Compound; Symmetry; System; Method; Remark; Volume [Å³/atom]; experiment
CaAlF5; P21/c; -; r2SCAN; -; 12.9; CaAlF5 (C2/c): volume 13.09 Å³/atom (diffraction)
Sr2V0.467Ir0.533O4; I4/mmm, #139; substitutionally disordered alloy; r2SCAN+U; One of its two starts of the spins gave no result, and may have been far lower, so its energies are only upper limits; 13.5; -
LaNi0.75Fe0.25O3; R-3c, #167; substitutionally disordered alloy; r2SCAN+U; One of its two starts of the spins gave no result, and may have been far lower, so its energies are only upper limits; 11.6; -
Sr1.1Ba1.9V2O8; R-3m, #166; substitutionally disordered alloy; r2SCAN; -; 15.2; -
GeSnS (25% Ge); Pnma, #62; substitutionally disordered alloy; r2SCAN+rVV10; -; 23.8; -
Sr2V0.875Sn0.125O4; I4/mmm, #139; substitutionally disordered alloy; r2SCAN+U; -; 13.5; -
lacunar spinel GaTa4Se8; -; -; r2SCAN; -; 21.9; volume 21.37 Å³/atom (293 K, diffraction)
D019 Fe3Ge; -; -; r2SCAN; -; 12.3; volume 12.21 Å³/atom (diffraction)